Within r2SCAN, W4Fe2Ge (space group I4/mmm) (ISPIN = 1) is found to have a V/N of 14.1 Å³ per atom.

Sr2Mg3S5 (space group C2/m) was studied in r2SCAN, where its V/N equals 21.9 Å³ per atom.

V5O6 (space group P3112) was studied in r2SCAN, where its V/N equals 10.1 Å³ per atom.

Within r2SCAN, Co7Si (space group Fmm2) is found to have a V/N of 10.6 Å³ per atom.

Ga2SiN3 (space group Imm2) was studied in r2SCAN, where its V/N equals 11.6 Å³ per atom.

Within r2SCAN, PrH3 (space group C2/m) is found to have a V/N of 10.4 Å³ per atom.

TbVO4 (space group I41/a) (no spin) was studied in r2SCAN, where its V/N equals 11.9 Å³ per atom. In the lab, TbVO4 (I41/amd) shows a volume of 13.44 Å³/atom (diffraction).

Within r2SCAN+rVV10, GeTeSe4 (space group P21/m) is found to have a V/N of 27.2 Å³ per atom.

α-Ga2O3 (space group R-3c) was studied in r2SCAN, where its V/N equals 9.6 Å³ per atom. As measured, Ga2O3 (C2/m) has a volume of 10.44 Å³/atom (273 K, diffraction).

Within r2SCAN+rVV10, SmBe2ScS5 (space group Cm) is found to have a V/N of 18.1 Å³ per atom.

Within r2SCAN, MnAu2Sn3 (space group P63/mmc) is found to have a V/N of 22.2 Å³ per atom.

Within r2SCAN+U, Mg2FeScMo2O8 (space group Pmma) is found to have a V/N of 11.6 Å³ per atom.